Computed values

We ran a Pourbaix diagram (r2SCAN, with tabulated energies of ions and oxides) on Zn<sub>7</sub>Mo (space group Fm-3m) (pH: 7) and found that its Gibbs free energy relative to the stable Pourbaix phases at 0 V and pH 7 is 0.98 eV per atom, its dissolved plus gaseous atom fraction on an O- and H-free basis (pH = 7, E = 0 V) is 79 % and its volume of oxygen-bearing solid decomposition products relative to the original volume at 0 V and pH 7 is 0.4.
We ran a Pourbaix diagram (r2SCAN, with tabulated energies of ions and oxides) on Zn<sub>5</sub>AgCu<sub>4</sub> (space group P4/mmm) (pH: 7) and found that its Gibbs free energy relative to the stable Pourbaix phases at 0 V and pH 7 is 0.44 eV per atom, its dissolved plus gaseous atom fraction on an O- and H-free basis (pH = 7, E = 0 V) is 50 % and its volume of oxygen-bearing solid decomposition products relative to the original volume at 0 V and pH 7 is 0.0.
When Pd21Pb2P6 (space group Fm-3m) (pH: 7) is calculated with a Pourbaix diagram (r2SCAN, with tabulated energies of ions and oxides), the Gibbs free energy relative to the stable Pourbaix phases at 0 V and pH 7 is 0.13 eV per atom, the dissolved plus gaseous atom fraction on an O- and H-free basis (pH = 7, E = 0 V) is 21 % and the volume of oxygen-bearing solid decomposition products relative to the original volume at 0 V and pH 7 is 0.0.
We ran a Pourbaix diagram (r2SCAN, with tabulated energies of ions and oxides) on Hf<sub>5</sub>N<sub>2</sub> (space group C2/c) (pH: 7) and found that its Gibbs free energy relative to the stable Pourbaix phases at 0 V and pH 7 is 3.69 eV per atom, its dissolved plus gaseous atom fraction on an O- and H-free basis (pH = 7, E = 0 V) is 29 % and its volume of oxygen-bearing solid decomposition products relative to the original volume at 0 V and pH 7 is 1.5.
When Zr<sub>2</sub>Hf<sub>5</sub>N<sub>2</sub> (space group C2/m) (pH: 7) is calculated with a Pourbaix diagram (r2SCAN, with tabulated energies of ions and oxides), the Gibbs free energy relative to the stable Pourbaix phases at 0 V and pH 7 is 4.25 eV per atom, the dissolved plus gaseous atom fraction on an O- and H-free basis (pH = 7, E = 0 V) is 22 % and the volume of oxygen-bearing solid decomposition products relative to the original volume at 0 V and pH 7 is 1.5.
When Y<sub>2</sub>C electride (pH: 7) is calculated with a Pourbaix diagram (r2SCAN+D4, with tabulated energies of ions and oxides), the Gibbs free energy relative to the stable Pourbaix phases at 0 V and pH 7 is 3.89 eV per atom, the dissolved plus gaseous atom fraction on an O- and H-free basis (pH = 7, E = 0 V) is 100 % and the volume of oxygen-bearing solid decomposition products relative to the original volume at 0 V and pH 7 is 0.0.